First-principles data

Calculations on tetragonal At2Cd in P4_2/nmc with LDA yield an elastic stiffness coefficient c13 of 13.36 GPa, an elastic stiffness coefficient c33 of 19.19 GPa, an elastic stiffness coefficient c44 of 8.26 GPa and a νH of 0.333.

With r2SCAN, we obtain for anti-NiAs-type NNb (at 10 GPa) an elastic stiffness coefficient c13 of 197.7 GPa, an elastic stiffness coefficient c33 of 727.3 GPa, an elastic stiffness coefficient c44 of 235.5 GPa, a νH of 0.245, a longitudinal sound speed in the polycrystalline material of 8.932 km s⁻¹ and a shear sound speed (polycrystalline) of 5.188 km s⁻¹. In experiments on NNb (hexagonal epsilon-NNb, P63/mmc) at ambient pressure, the Poisson's ratio is 0.272 (ceramic, 300 K, ultrasonic interferometry), the longitudinal speed of sound is 8.77 km/s (ceramic, 300 K, ultrasonic interferometry) and the transverse speed of sound is 4.91 km/s (ceramic, 300 K, ultrasonic interferometry).

Calculations on tetragonal Cu2MgS4Si in I-42m with LDA yield an elastic stiffness coefficient c13 of 74.62 GPa, an elastic stiffness coefficient c33 of 105.9 GPa, an elastic stiffness coefficient c44 of 40.14 GPa, a νH of 0.351, a longitudinal sound speed in the polycrystalline material of 6.019 km s⁻¹ and a shear sound speed (polycrystalline) of 2.886 km s⁻¹.

Calculations on Ba2MgSe2Cl2 in I4/mmm with PBEsol yield an elastic stiffness coefficient c13 of 23.59 GPa, an elastic stiffness coefficient c33 of 68.78 GPa, an elastic stiffness coefficient c44 of 4.51 GPa, a νH of 0.352, a longitudinal sound speed in the polycrystalline material of 3.552 km s⁻¹ and a shear sound speed (polycrystalline) of 1.696 km s⁻¹.

With rVV10, we obtain for trigonal Mo3S5Se in P3m1 an elastic stiffness coefficient c13 of 16.36 GPa, an elastic stiffness coefficient c33 of 52.35 GPa, an elastic stiffness coefficient c44 of 15.08 GPa and a νH of 0.241.

Calculations on tetragonal AlNiSc2 in P4/mmm with PBEsol yield an elastic stiffness coefficient c13 of 82.29 GPa, an elastic stiffness coefficient c33 of 102.6 GPa, an elastic stiffness coefficient c44 of 63.46 GPa, a νH of 0.303, a longitudinal sound speed in the polycrystalline material of 5.975 km s⁻¹ and a shear sound speed (polycrystalline) of 3.178 km s⁻¹.

With PBEsol, we obtain for tetragonal AlMgPt2 in I4/mmm an elastic stiffness coefficient c13 of 146.8 GPa, an elastic stiffness coefficient c33 of 220.8 GPa, an elastic stiffness coefficient c44 of 91.52 GPa, a polarization-averaged intraband plasma energy of 7.033 eV, a Drude plasma frequency for light polarized in the basal plane of 5.647 eV and an unscreened plasma frequency along c of 9.198 eV.

With PBEsol, we obtain for TiAuIn2 in P4/mmm an elastic stiffness coefficient c13 of 87.54 GPa, an elastic stiffness coefficient c33 of 164.5 GPa, an elastic stiffness coefficient c44 of 54.14 GPa, a νH of 0.318, a longitudinal sound speed in the polycrystalline material of 4.073 km s⁻¹ and a shear sound speed (polycrystalline) of 2.104 km s⁻¹.

Calculations on tetragonal NbNi in P4/nmm with HSE06 yield an elastic stiffness coefficient c13 of 162.7 GPa, an elastic stiffness coefficient c33 of 310.5 GPa, an elastic stiffness coefficient c44 of 98.37 GPa and a νH of 0.339.

Calculations on rhombohedral In2O6SnZn in R3 with PBEsol+D3 yield an elastic stiffness coefficient c13 of 104.0 GPa, an elastic stiffness coefficient c33 of 205.3 GPa, an elastic stiffness coefficient c44 of 54.70 GPa, a νH of 0.332, a longitudinal sound speed in the polycrystalline material of 5.892 km s⁻¹ and a shear sound speed (polycrystalline) of 2.958 km s⁻¹.

With PBEsol, we obtain for rhombohedral CdMgS5Zn3 in R3m an elastic stiffness coefficient c13 of 45.12 GPa, an elastic stiffness coefficient c33 of 127.3 GPa, an elastic stiffness coefficient c44 of 19.43 GPa, a νH of 0.340, a longitudinal sound speed in the polycrystalline material of 5.109 km s⁻¹ and a shear sound speed (polycrystalline) of 2.517 km s⁻¹.

Calculations on rhombohedral CNb2Sb in R-3m with PBEsol yield an elastic stiffness coefficient c13 of 144.0 GPa, an elastic stiffness coefficient c33 of 260.0 GPa, an elastic stiffness coefficient c44 of 38.48 GPa, a polarization-averaged intraband plasma energy of 5.175 eV, a Drude plasma frequency for light polarized in the basal plane of 5.269 eV and an unscreened plasma frequency along c of 4.982 eV.

Calculations on trigonal HfO9Pb3Zr2 in P3m1 with PBEsol yield an elastic stiffness coefficient c13 of 84.08 GPa, an elastic stiffness coefficient c33 of 186.6 GPa, an elastic stiffness coefficient c44 of 46.52 GPa, a νH of 0.312, a longitudinal sound speed in the polycrystalline material of 4.918 km s⁻¹ and a shear sound speed (polycrystalline) of 2.570 km s⁻¹.

Calculations on La2SbAs in R-3m with PBEsol yield an elastic stiffness coefficient c13 of 49.17 GPa, an elastic stiffness coefficient c33 of 94.77 GPa, an elastic stiffness coefficient c44 of 53.74 GPa, a νH of 0.265, a longitudinal sound speed in the polycrystalline material of 4.178 km s⁻¹ and a shear sound speed (polycrystalline) of 2.364 km s⁻¹.

Calculations on Hf2ZrAg in P4/mmm with PBEsol yield an elastic stiffness coefficient c13 of 100.7 GPa, an elastic stiffness coefficient c33 of 152.6 GPa, an elastic stiffness coefficient c44 of 74.23 GPa, a polarization-averaged intraband plasma energy of 3.466 eV, a Drude plasma frequency for light polarized in the basal plane of 3.689 eV and an unscreened plasma frequency along c of 2.968 eV.

With PBEsol, we obtain for tetragonal Ag2AlGaS4 in I-4 an elastic stiffness coefficient c13 of 63.94 GPa, an elastic stiffness coefficient c33 of 86.91 GPa, an elastic stiffness coefficient c44 of 26.11 GPa, a νH of 0.367, a longitudinal sound speed in the polycrystalline material of 4.821 km s⁻¹ and a shear sound speed (polycrystalline) of 2.208 km s⁻¹.

With PBEsol, we obtain for hexagonal BaSiZn in P-6m2 an elastic stiffness coefficient c13 of 23.94 GPa, an elastic stiffness coefficient c33 of 83.22 GPa, an elastic stiffness coefficient c44 of 29.91 GPa, a polarization-averaged intraband plasma energy of 1.761 eV, a Drude plasma frequency for light polarized in the basal plane of 2.027 eV and an unscreened plasma frequency along c of 1.040 eV.

Calculations on WPtCu in P-6m2 with PBEsol yield an elastic stiffness coefficient c13 of 125.3 GPa, an elastic stiffness coefficient c33 of 629.1 GPa, an elastic stiffness coefficient c44 of 77.99 GPa, a polarization-averaged intraband plasma energy of 5.552 eV, a Drude plasma frequency for light polarized in the basal plane of 4.259 eV and an unscreened plasma frequency along c of 7.497 eV.

Calculations on tetragonal GeInIr2 in P4/mmm with PBEsol yield an elastic stiffness coefficient c13 of 154.2 GPa, an elastic stiffness coefficient c33 of 321.6 GPa, an elastic stiffness coefficient c44 of 32.32 GPa, a νH of 0.384, a longitudinal sound speed in the polycrystalline material of 4.287 km s⁻¹ and a shear sound speed (polycrystalline) of 1.864 km s⁻¹.

Calculations on tetragonal Bi3CsMg4 in P4/mmm with PBEsol yield an elastic stiffness coefficient c13 of 11.36 GPa, an elastic stiffness coefficient c33 of 29.18 GPa, an elastic stiffness coefficient c44 of 11.50 GPa, a νH of 0.232, a longitudinal sound speed in the polycrystalline material of 2.740 km s⁻¹ and a shear sound speed (polycrystalline) of 1.619 km s⁻¹.

Calculations on tetragonal CaPd2Sn in P4/mmm with PBEsol yield an elastic stiffness coefficient c13 of 84.30 GPa, an elastic stiffness coefficient c33 of 115.3 GPa, an elastic stiffness coefficient c44 of 27.43 GPa, a polarization-averaged intraband plasma energy of 5.632 eV, a Drude plasma frequency for light polarized in the basal plane of 4.918 eV and an unscreened plasma frequency along c of 6.838 eV.

Calculations on trigonal Al3B2GaP6 in P3m1 with PBEsol yield an elastic stiffness coefficient c13 of 52.46 GPa, an elastic stiffness coefficient c33 of 236.3 GPa, an elastic stiffness coefficient c44 of 48.03 GPa, a νH of 0.259, a Vickers hardness HV from an empirical formula of 8.638 GPa and a longitudinal sound speed in the polycrystalline material of 7.844 km s⁻¹.

Calculations on Na2CaGeCl6 in R3 with PBEsol yield an elastic stiffness coefficient c13 of 23.05 GPa, an elastic stiffness coefficient c33 of 38.44 GPa, an elastic stiffness coefficient c44 of 14.19 GPa, a νH of 0.334, a longitudinal sound speed in the polycrystalline material of 4.208 km s⁻¹ and a shear sound speed (polycrystalline) of 2.101 km s⁻¹.

Calculations on tetragonal CuPt in P4/nmm with PBEsol yield an elastic stiffness coefficient c13 of 198.1 GPa, an elastic stiffness coefficient c33 of 232.2 GPa, an elastic stiffness coefficient c44 of 113.1 GPa, a νH of 0.349, a longitudinal sound speed in the polycrystalline material of 4.446 km s⁻¹ and a shear sound speed (polycrystalline) of 2.143 km s⁻¹.

Calculations on tetragonal AgIn2Nb in P4/mmm with HSE06 yield an elastic stiffness coefficient c13 of 84.78 GPa, an elastic stiffness coefficient c33 of 177.3 GPa, an elastic stiffness coefficient c44 of 58.01 GPa, a νH of 0.289, a longitudinal sound speed in the polycrystalline material of 4.523 km s⁻¹ and a shear sound speed (polycrystalline) of 2.464 km s⁻¹.

With PBEsol, we obtain for Sr2PtH4 in I4/mmm an elastic stiffness coefficient c13 of 26.95 GPa, an elastic stiffness coefficient c33 of 89.14 GPa, an elastic stiffness coefficient c44 of 21.94 GPa, a νH of 0.263, a longitudinal sound speed in the polycrystalline material of 3.635 km s⁻¹ and a shear sound speed (polycrystalline) of 2.061 km s⁻¹.

Calculations on tetragonal Ca3S4Sr in P4/mmm with PBEsol yield an elastic stiffness coefficient c13 of 21.68 GPa, an elastic stiffness coefficient c33 of 134.3 GPa, an elastic stiffness coefficient c44 of 31.19 GPa, a νH of 0.227, a longitudinal sound speed in the polycrystalline material of 6.130 km s⁻¹ and a shear sound speed (polycrystalline) of 3.645 km s⁻¹.

With PBEsol, we obtain for tetragonal InO4P in I4_1/amd an elastic stiffness coefficient c13 of 126.6 GPa, an elastic stiffness coefficient c33 of 396.7 GPa, an elastic stiffness coefficient c44 of 69.69 GPa, a νH of 0.318, a longitudinal sound speed in the polycrystalline material of 6.667 km s⁻¹ and a shear sound speed (polycrystalline) of 3.441 km s⁻¹.

Calculations on trigonal Al5As3GaP3 in P3m1 with PBEsol yield an elastic stiffness coefficient c13 of 39.30 GPa, an elastic stiffness coefficient c33 of 161.3 GPa, an elastic stiffness coefficient c44 of 33.93 GPa, a νH of 0.274, a Vickers hardness HV from an empirical formula of 6.338 GPa and a longitudinal sound speed in the polycrystalline material of 6.345 km s⁻¹.

Calculations on K3RbCdAs2 in R3m with PBEsol yield an elastic stiffness coefficient c13 of 6.74 GPa, an elastic stiffness coefficient c33 of 37.08 GPa, an elastic stiffness coefficient c44 of 4.89 GPa, a νH of 0.288, a longitudinal sound speed in the polycrystalline material of 2.969 km s⁻¹ and a shear sound speed (polycrystalline) of 1.621 km s⁻¹.

With HSE06, we obtain for tetragonal C2Mn2Sr in I4/mmm an elastic stiffness coefficient c13 of 40.68 GPa, an elastic stiffness coefficient c33 of 196.9 GPa, an elastic stiffness coefficient c44 of 23.79 GPa, a largest local magnetic moment (spin contribution) of 2.353 μ_B, a νH of 0.277 and a longitudinal sound speed in the polycrystalline material of 6.051 km s⁻¹.

With PBEsol, we obtain for tetragonal FeY3Zn2 in P4/mmm an elastic stiffness coefficient c13 of 51.10 GPa, an elastic stiffness coefficient c33 of 94.24 GPa, an elastic stiffness coefficient c44 of 34.92 GPa, a largest local magnetic moment (spin contribution) of 1.573 μ_B, a νH of 0.300 and a longitudinal sound speed in the polycrystalline material of 4.154 km s⁻¹.